## MnRuPtAl (F-43m, no. 216)
r2SCAN results
formation enthalpy: -0.72 eV atom⁻¹

## AlN (R3m, no. 160)
LAK results
remark: doubtful: it includes the strain energy of another functional's geometry
formation enthalpy: -1.60 eV atom⁻¹
experiment: AlN (P63mc): formation enthalpy = -318 kJ/mol (298.15 K)

## SrLaIr (P3m1, no. 156)
vdW-DF-C09 results
formation enthalpy: -0.29 eV atom⁻¹

## Be4Mg3Se2Te5 (R3m)
AM05 results
remark: doubtful: it includes the strain energy of another functional's geometry
formation enthalpy: -0.55 eV atom⁻¹

## Rb2CdBr4 (I4/mmm, no. 139)
MACE-MPA-0 (machine-learned potential) results
formation enthalpy: -1.52 eV atom⁻¹

## Zr2CuHg (P4/mmm)
PET-OMat-S (machine-learned potential) results
formation enthalpy: -0.13 eV atom⁻¹

## Ta2W2Ti (I4mm, no. 107)
HSE06 results
formation enthalpy: 0.02 eV atom⁻¹

## Ag2Mg2In2TeSe5 (P1, no. 1)
HSE06 results
formation enthalpy: -0.77 eV atom⁻¹

## Pd2In (R3m, no. 160)
HSE06 results
formation enthalpy: -0.41 eV atom⁻¹
experiment: Pd2In (Pnma): formation enthalpy = -181.2 kJ/mol (powder, 320 K, liquid-tin solution calorimetry)

## Hf2WN3 (Immm, no. 71)
PBEsol results
formation enthalpy: -1.26 eV atom⁻¹

## Sb4SSeTe4 (Cm)
r²SCAN+D3(BJ) results
formation enthalpy: -0.16 eV atom⁻¹

## FeAl2 (Fmmm, no. 69)
PET-OMat-S (machine-learned potential) results
formation enthalpy: -0.30 eV atom⁻¹
experiment: FeAl2 (P-1): formation enthalpy = -18.9 kcal/mol (298 K)

## TaRu2 (P-6m2)
r2SCAN results
formation enthalpy: 0.05 eV atom⁻¹

## ScInSnAl (Pmmm, no. 47)
PBEsol results
formation enthalpy: -0.35 eV atom⁻¹

## Y2C (P63/mmc)
r2SCAN results
formation enthalpy: -0.44 eV atom⁻¹

## ZnTi (P4/nmm)
PBEsol results
formation enthalpy: -0.17 eV atom⁻¹

## Mg3ZnO4 (Pm, no. 6)
PBEsol results
formation enthalpy: -2.37 eV atom⁻¹

## YSc2AlN4 (R3m, no. 160)
r2SCAN results
formation enthalpy: -1.85 eV atom⁻¹

## SrPtP (P63/mmc, no. 194)
TPSS results
formation enthalpy: -1.05 eV atom⁻¹

## NiSbAs (P21/c)
PBEsol results
formation enthalpy: -0.26 eV atom⁻¹

## Cd2AuZn3 (R-3m, no. 166)
HSE06 results
remark: doubtful: it includes the strain energy of another functional's geometry
formation enthalpy: -0.12 eV atom⁻¹

## MoRuSi (I4mm)
PET-OMat-S (machine-learned potential) results
formation enthalpy: -0.38 eV atom⁻¹

## Cu3Zn2Sb (P-3m1, no. 164)
r²SCAN+SOC results
formation enthalpy: 0.11 eV atom⁻¹

## SrCa3Rh (Pm-3m, no. 221)
HSE06 results
remark: doubtful: it includes the strain energy of another functional's geometry
formation enthalpy: -0.23 eV atom⁻¹